First-principles data

At the HSE06 level, C15 NbCr2 [Fd-3m] (+2.4% [110] uniaxial strain, lateral dimensions fixed) shows a calculated band gap of 0.0 eV.
According to BEEF-vdW, cubic Ba2MnTeO6 [Fm-3m] (remark: not the ground state) has an atomic volume of 14 A^3/atom. In the lab, Ba2MnTeO6 (Fm-3m) shows a volume of 13.82 Å³/atom (2 K, diffraction).